DFT results

crystal & symmetry & case & observed & theory & remark & result \\
\hline
GaN: GaN with 2 N and 2 H added, in charge state +2, structure 2cc957 & - & - & - & r²SCAN & - & energy from the start -0.74 eV \\
GaAs: GaAs with 1 B and 2 H added, and 1 Ga removed, in charge state −2, structure 39d24c & - & - & - & PBEsol & - & energy from the start -0.03 eV \\
Ge9As & P3m1 & - & - & r²SCAN+rVV10 & - & magnetic moment 0.0 μB/atom \\
TlZr2N & R-3m & - & - & r²SCAN & - & formation energy -1.1 eV/atom \\
CsLiLu$_2$O$_4$ & P6$_3$mc & - & - & r²SCAN & - & formation energy -3.0 eV/atom \\
NaYO$_2$ & C2/c & - & volume 13.62 Å³/atom (diffraction) & r²SCAN & - & volume 14 Å³/atom \\
GaSe grown at 600 °C (anion share 1) with Zn at a doping level of 10^16.2 cm⁻³ & - & - & - & r²SCAN & an upper limit & log10 of the compensating charge per cm³ 12 \\
Th2N2Te & I4/mmm & - & - & r²SCAN+rVV10 & - & formation energy -2.1 eV/atom \\
InP: the InP(110) surface with 2 O and 2 H added, and 3 In removed, structure 99c928 & - & - & - & r²SCAN & - & energy from the start -3.38 eV \\
Y$_5$Sn$_3$ & P6$_3$/mcm & no spin & - & r²SCAN & - & density 5.80 g/cm³; cohesive energy 4.66 eV/atom; states at Fermi level 0.532 per eV per atom \\
ZrVGe(001) surface & P4/nmm & - & - & PBE & - & work function 2.9 eV \\
Gd$_2$PtAl$_4$Si$_2$ & I4/mmm & - & - & r²SCAN & - & largest atomic moment 7.15 μB; magnetisation 0.00 T; size of the spin polarisation at Fermi level 0.0 %; lead of parallel spins over the best other order -21 meV per magnetic atom \\